Simulation summary

crystal  symmetry  system  expt.  functional  remark  result
cubic HfZr2Ga  Fm-3m, no. 225  -  -  PET-OMat-S (machine-learned potential)  -  lowest optical phonon at the zone centre (negative if imaginary) 106.3 cm⁻¹
trigonal MgZn2O3  P3m1, no. 156  -  MgZn2O3 (alloy, P63mc): band gap = 3.99 eV (film, optical transmission)  r²SCANh  -  calculated smallest direct gap 2.569 eV
orthorhombic TaTiSi2  Pmmm, no. 47  -  -  PBEsol  -  volume 14.8 Å³/atom
C54-titanium disilicide  -  -  -  BLYP  -  density of states within about 0.2 eV of the Fermi level 0.362 states/eV per atom
cubic perovskite SrNbO3  Pm-3m  +2.4% uniaxial strain along [111]  -  PBEsol  doubtful  density of states within about 0.2 eV of the Fermi level 0.238 states/eV per atom
hexagonal AgSn3  P-6m2, no. 187  -  -  PBE  without LO-TO splitting  top optical phonon 117 cm-1
tetragonal Sn2GaTaO6  P4/mmm, no. 123  -  -  SevenNet-l3i5 (machine-learned potential)  -  energy of formation -1.83 eV/atom
orthorhombic ordered CsAuI1.5Cl1.5  Fmm2, no. 42  -2.4% uniaxial strain along [001]  -  PBE0@PBE  -  calculated band gap 1.94 eV
rhombohedral EuPbS2  R-3m, no. 166  -  -  PBEsol  -  largest spin moment on one atom 6.570 μB
rhombohedral YbZnS2  R-3m, no. 166  -  -  PBE  -  density 6.463 g/cm³; mean distance to the nearest neighbour 2.649 Å; lattice constant a 3.832 Å; lattice constant c 18.34 Å; mean distance from the Yb site to its 6 nearest neighbours 2.778 Å
L12 Pd3Fe  -  -  ordered moment = 3.1 μB (ordered, for Fe)  PBE  -  density of states within about 0.2 eV of the Fermi level 0.915 states/eV per atom; mean Fermi velocity 2.941 10⁵ m/s; spin polarisation near the Fermi level -50.33 %; largest spin moment on one atom 3.292 μB
orthorhombic Ag3Cu3Sn2  Pmm2, no. 25  -  -  MACE-MPA-0 (machine-learned potential)  -  energy of formation 0.06 eV/atom
InSbSeTe2  -  2D sheet  -  PBE  doubtful  electron affinity 4.80 eV
monoclinic Ir2PtNiSi4  Pm, no. 6  -  -  LAK  -  density of states within about 0.2 eV of the Fermi level 0.227 states/eV per atom
cubic Sr2NiWO6  Fm-3m  -  Sr2NiWO6 (tetragonal B-site ordered double perovskite, I4/m): ordered moment = 1.9 μB (for Ni, 1.5 K, neutron powder diffraction)  AM05  -  largest spin moment on one atom 1.579 μB
Heusler MnRu2Si  -  -  -  LAK  not the ground state  net moment 0.77 μB/atom
monoclinic ordered Mg0.5Zn0.5O  Cm, no. 8  Cm order  -  r²SCAN  doubtful: it includes the strain energy of another functional's geometry  energy relative to the Pm order -2.519 meV/atom
hexagonal Sr4Ni3Au6Hg13  P-6m2, no. 187  -  -  PBE  -  lattice constant a 12.93 Å; lattice constant c 4.336 Å
ilmenite cadmium metastannate  R-3, no. 148  -  -  MACE-MPA-0 (machine-learned potential)  -  energy relative to the Cm structure -125.0 meV/atom
wurtzite cadmium monoxide  -  -  -  LDA  -  shear modulus (Hill average) 14.96 GPa; Young's modulus (Hill average) 42.94 GPa; elastic constant C11 144.3 GPa; elastic constant C12 114.4 GPa; elastic constant C13 100.0 GPa; elastic constant C33 109.1 GPa
monoclinic ordered Sn0.5Si0.5O2  P2_1/c, no. 14  at 4 GPa  -  PBEsol  -  static permittivity 14.2
tetragonal ordered Zn2Sn0.5Si0.5O4  I-4, no. 82  -  -  rigid-ion Morse (force field)  -  shear modulus (Hill average) 33.08 GPa; Young's modulus (Hill average) 90.94 GPa; elastic constant C11 139.3 GPa; elastic constant C12 100.2 GPa; elastic constant C13 115.2 GPa; elastic constant C33 163.9 GPa
CoNi2Si6  Immm  +2.25% biaxial strain in the (001) plane  -  CHGNet 0.3.0 (machine-learned potential)  -  volume 13.2 Å³/atom
HgIn  R-3m  -  volume = 24.12 Å³/atom (diffraction)  MS2  -  volume 24.1 Å³/atom